Compound  Symmetry  Case  measured  Method  Remark  Volume per atom [Å3/atom]
Mg3Sn3Se2Te4  C2/m  +2% strain applied along the [001] axis  -  r2SCAN  -  28
gold monosulfide (AuS)  P2_1/c  -  -  rev-vdW-DF2  -  20
Ba2RuCdO6  Fm-3m  -  -  HSE06  -  14
Ge3Bi2Se6  R3m  -  -  rev-vdW-DF2  -  26
TiNi3Ge2  P6_3/mmc  -0.8% strain applied along the [0001] axis  -  PBEsol  -  12
C18Cl12  C2/c  -  -  PET-MAD-S 1.6+D3(BJ) (machine-learned potential)  -  19
MgAuSb  F-43m  biaxially strained by -1% in the (001) plane  -  HSEsol  -  22
Ni3P2  P-4m2  -  -  r2SCAN+rVV10  -  12
Co7Au  Fm-3m  -  -  EAM (force field)  -  12
cubic BaNbO3  -  at 3 gigapascals  BaNbO3 (Pm-3m) at ambient pressure: volume = 13.18 Å³/atom (diffraction)  SCAN  -  14
Ba2MgS2Br2  I4/mmm  +1.2% biaxial strain in the (001) plane  -  PBEsol  -  29
Nb2V2Si3  C2/m  -  -  HSE12s+SOC  -  14
Ti4PtAl5  P4/mmm  -  -  EAM (force field)  doubtful: it relaxed to a cell whose proportions differ from the given one's by over 8%  17
SbO2IF8  P2_1/c  at 4 gigapascals  SbO2IF8 (P21/c) at ambient pressure: volume = 14.60 Å³/atom (diffraction)  r2SCAN+D3(BJ)-ATM  -  12
Hf2ZrSnS8  P1  atomic ordering with Cm symmetry  -  r2SCAN+D3(BJ)  -  23
Pd3Pt9Al4  Amm2  -  -  EAM (force field)  doubtful  15
Mg2La3Sn  Cmmm  -1.2% strain applied along the [010] axis  -  BEEF-vdW  -  31
MnGaGe  P4/nmm  biaxially strained by +1.2% in the (001) plane  -  WC  -  15
NbWMn2  Fm-3m  -  -  optB86b-vdW  -  14
C5H4N2O2  P2_1/m  at 3 gigapascals  C5H4N2O2 (P21/m) at ambient pressure: volume = 10.17 Å³/atom (293 K, diffraction)  rVV10  -  9
CaAg2Si2  I4/mmm  biaxially strained by +2.4% in the (100) plane  -  PBEsol  -  19
C30H18  P21/c  at 2 GPa  C30H18 (P21/c) at ambient pressure: volume = 9.30 Å³/atom (100 K, diffraction)  r2SCAN+D3(BJ)  -  8
Ta7Co6 mu phase  -  biaxially strained by +1% in the (0001) plane  -  r2SCAN  -  14
Si2Ge3  R3m  -  -  r2SCAN  -  22
Si5C2Sn3  Cm  at 5 GPa  -  PBEsol  -  18
Mg3CdHgSeTe4  Cm  -  -  PBEsol  -  32
LaGdNi4Ga2  P-6m2  at 4 gigapascals  -  PBEsol  -  16
LiCdBN2  I-4m2  -  -  AM05+U  -  15
Ti2Ir2Co2ZnGa  P-4m2  -  -  OFR2  -  13
NiTaNb2W4  C2/m  -3% biaxial strain in the (001) plane  -  r2SCAN  -  16
RuZr5N5  C2/m  +1.5% strain applied along the [100] axis  -  r2SCAN  -  13
Mg3BN3  P4/mmm  -1% biaxial strain in the (001) plane  unstrained Mg3BN3 (P63/mmc): volume = 12.46 Å³/atom (diffraction)  r2SCAN  -  10